{"formula": "TiNi3SiGe", "sg": "P-6m2", "case": "at 6 GPa", "xc": "vdW-DF2", "average volume per atom [A^3/atom]": 13.2}
{"formula": "AgINi2O6", "sg": "#146", "xc": "GGA-PBEsol", "remark": "not the ground state; doubtful: the run may have ended in a false, metastable or unconverged electronic or spin state", "average volume per atom [A^3/atom]": 11.4}
{"formula": "BCuHgS4Zn", "sg": "#82", "xc": "HSE06 hybrid DFT", "average volume per atom [A^3/atom]": 18.0}
{"formula": "GaInO6Sc2", "sg": "#146", "case": "ordering with R3 symmetry, 67% of pairs unlike", "xc": "MACE-MPA-0 (machine-learned potential)", "average volume per atom [A^3/atom]": 12.6}
{"formula": "FeIr4La2Pb3", "sg": "#115", "xc": "r2SCAN meta-GGA", "average volume per atom [A^3/atom]": 22.1}
{"formula": "C13H16Ru", "sg": "#2", "case": "at 2 GPa", "xc": "HSE06+D3(BJ)", "average volume per atom [A^3/atom]": 7.5, "experiment": "C13H16Ru (P-1) at ambient pressure: volume 8.54 Å³/atom (100 K, diffraction)"}
{"formula": "Ba2PbTe3", "sg": "#164", "case": "(0001) in-plane biaxial strain of +1%", "xc": "PET-MAD-S 1.6 (machine-learned potential)", "average volume per atom [A^3/atom]": 40.9}
{"formula": "GeHgSr2", "sg": "#123", "case": "ordering with P4/mmm symmetry, 33% of pairs unlike", "xc": "DFT-LDA", "average volume per atom [A^3/atom]": 27.5}
{"formula": "Al2OS5Si2", "sg": "#8", "xc": "r²SCAN+D3(BJ)-ATM", "average volume per atom [A^3/atom]": 17.4}
{"formula": "Al2SSe2", "sg": "#109", "case": "at 4 GPa", "xc": "r2SCAN meta-GGA", "average volume per atom [A^3/atom]": 24.4}
{"formula": "NbPd4Pt2Zr", "sg": "#123", "xc": "r2SCAN meta-GGA", "average volume per atom [A^3/atom]": 15.8}
{"formula": "Ca4O3", "sg": "R-3m", "case": "at 4 GPa", "xc": "GGA-PBEsol", "average volume per atom [A^3/atom]": 15.7}
{"formula": "O14Sc3Ta2Y3", "sg": "#5", "xc": "GGA-PBEsol", "average volume per atom [A^3/atom]": 12.3}
{"formula": "GePd2", "sg": "#194", "xc": "PET-OMat-S (machine-learned potential)", "average volume per atom [A^3/atom]": 15.3}
{"formula": "ScTaMoIr", "sg": "F-43m", "xc": "MS-B86bl", "average volume per atom [A^3/atom]": 16.5}
{"formula": "TaMoCN", "sg": "P3m1", "case": "P3m1 order with 12% unlike pairs", "xc": "r2SCAN meta-GGA", "average volume per atom [A^3/atom]": 10.7}
{"formula": "F4Nb3O8Ta", "sg": "#25", "xc": "GGA-PBEsol", "average volume per atom [A^3/atom]": 15.0}
{"formula": "HfIr2Y", "sg": "#123", "xc": "MACE-MPA-0 (machine-learned potential)", "average volume per atom [A^3/atom]": 19.0}
{"formula": "AgCdNaSSe", "sg": "#156", "case": "+3% uniaxial strain parallel to [1-100]", "xc": "r2SCAN meta-GGA", "average volume per atom [A^3/atom]": 23.1}
{"formula": "F4KO2OsRb", "sg": "#8", "case": "at 16 GPa", "xc": "GGA-PBEsol", "average volume per atom [A^3/atom]": 12.1}
{"formula": "Au2BaBi4", "sg": "#65", "xc": "rev-vdW-DF2", "average volume per atom [A^3/atom]": 29.8}
{"formula": "stibnite S3Sb2", "sg": "#62", "case": "(100) in-plane biaxial strain of -1.5%", "xc": "r²SCAN+D3(BJ)", "average volume per atom [A^3/atom]": 24.1, "experiment": "unstrained S3Sb2 (Pnma): volume 24.37 Å³/atom (diffraction)"}
{"formula": "B2GaP2Sb", "sg": "#156", "xc": "vdW-DF3-opt1", "average volume per atom [A^3/atom]": 16.6}
{"formula": "O6SnTa2", "sg": "#12", "case": "(001) in-plane biaxial strain of -0.8%", "xc": "MACE-MPA-0 (machine-learned potential)", "average volume per atom [A^3/atom]": 14.8, "experiment": "unstrained O6SnTa2 (Cc): volume 12.85 Å³/atom (diffraction)"}